Computed values

C2H8MnN2O4Te2 (space group P21/c), at 8 GPa
functional: hybrid DFT (HSE06)
maximum spin magnetic moment on a single atom: 4.546 μ_B

monoclinic TlAgCdS2 (space group No. 13)
functional: DFT (PBEsol)
conduction-band effective mass: 0.40 m0

hexagonal PdNi5 (space group No. 189)
functional: DFT (PBEsol)
total magnetic moment per atom: 0.60 μB/atom

MgIn2ZnSn2 (space group Ibam)
functional: r²SCAN+D3(BJ)
ΔHf: 0.01 eV/atom

scheelite-type YVO4, +2.4% biaxial strain in (100), no Poisson relaxation
functional: HSE06+BSE
electron–hole binding energy of the lowest direct excitonic state: 1.111 eV
energy of the lowest optically active exciton: 3.744 eV
589 nm refractive index with excitonic contributions included: 2.240
experiment: unstrained YVO4 (I41/amd): refractive index 1.97 (at 800 nm)

cubic Zr3InN (space group No. 221), ε_[001] = -1%, uniaxial
functional: AM05
remark: doubtful
energy relative to the unstrained structure: -0.233 meV/atom

tetragonal Pt2CoAl3 (space group No. 123)
functional: DFT (r2SCAN)
B0: 205 GPa

BiN2F5 (space group Immm)
functional: evGW@r²SCAN
computed E_gap: 7.93 eV

cubic LiHfPtGa (space group No. 216)
functional: DFT (r2SCAN)
remark: doubtful: two programs disagree under PBEsol
k at 589 nm: 0.016
refractive index at 193 nm: 1.914
k at 193 nm: 2.930

monoclinic Sn3SSe5 (space group No. 8)
functional: r²SCAN+rVV10
cell volume per atom: 25.9 Å³/atom

rhombohedral CdSe (space group No. 166)
functional: PET-OMat-S+D3(BJ) (machine-learned potential)
B0: 27 GPa
experiment: CdSe (wurtzite, P63mc): bulk modulus 53 GPa

rhombohedral AlB4NP4 (space group No. 160)
functional: DFT (r2SCAN)
cell volume per atom: 12.0 Å³/atom

orthorhombic MoSi3C4 (space group No. 38), at a pressure of 6 GPa
functional: DFT (r2SCAN)
cell volume per atom: 10.8 Å³/atom

triclinic CuGe2O5 (space group No. 2)
functional: AK13
total magnetic moment per atom: 0.12 μB/atom

cubic Nb3Ag (space group No. 223)
functional: hybrid DFT (HSE06)
cell volume per atom: 17.7 Å³/atom

trigonal Re2Pt2Se5Te3 (space group No. 156)
functional: rMS-RPBEl
total magnetic moment per atom: 0.24 μB/atom

orthorhombic SbTe3 (space group No. 63)
functional: DFT (LDA)
cell volume per atom: 29.7 Å³/atom

orthorhombic CaCu2O3 (space group No. 65)
functional: DFT (r2SCAN)
remark: doubtful: it includes the strain energy of another functional's geometry
ΔHf: -1.49 eV/atom

tetragonal Zn2SnO4 (space group No. 122), at a pressure of 2.5 GPa
functional: DFT (r2SCAN)
cell volume per atom: 11.7 Å³/atom

Ca2RuBiO6 (space group Fm-3m)
functional: MACE-MPA-0 (machine-learned potential)
cell volume per atom: 14.7 Å³/atom

orthorhombic BaTiP2 (space group No. 63)
functional: MACE-MPA-0+D3(BJ) (machine-learned potential)
ΔHf: -0.98 eV/atom

tetragonal FeRh2Ge (space group No. 139), 120° spin-spiral state
functional: DFT (PBEsol)
total magnetic moment per atom: 0.00 μB/atom
experiment: FeRh2Ge (phase not stated): saturation moment per atom 0.547 μB (77 K, in 3 kOe)

tetragonal Fe6Al2N (space group No. 123)
functional: PET-OMat-S (machine-learned potential)
ΔHf: -0.23 eV/atom

triclinic C18H4Cl4P4S4 (space group No. 2)
functional: rVV10
cell volume per atom: 15.1 Å³/atom

monoclinic Mn6Fe3Co2Ni (space group No. 8), +0.5% equibiaxial strain in (001)
functional: DFT (r2SCAN)
computed E_gap: 0.00 eV

monoclinic C7H6P2 (space group No. 4)
functional: r²SCAN+D3(BJ)
conduction-band effective mass: 2.29 m0

tetragonal TaMoN (space group No. 129), at a pressure of 1.5 GPa
functional: DFT (PBEsol)
computed E_gap: 0.00 eV

orthorhombic CH4N2O (space group No. 18), at a pressure of 2 GPa
functional: rVV10
lattice constant c: 4.662 Å
crystal density: 1.694 g/cm3
average distance from each atom to its closest neighbor: 1.084 Å
minimum distance from N to its nearest neighbors: 1.020 Å
longest N–neighbour distance in the first coordination sphere: 1.020 Å

trigonal VSn4S4Se6 (space group No. 156)
functional: MGGAC
computed E_gap: 0.00 eV

hexagonal CdTe, -0.8% equibiaxial strain in (10-10)
functional: bond-order (force field)
cell volume per atom: 33.8 Å³/atom
experiment: unstrained CdTe (F-43m): volume 34.01 Å³/atom (diffraction)

rhombohedral FeTeBr (space group No. 160)
functional: rVV10
remark: not the ground state
cell volume per atom: 24.6 Å³/atom

Cs2InH4F (space group P4/mmm)
functional: DFT (LDA)
computed smallest direct gap: 1.252 eV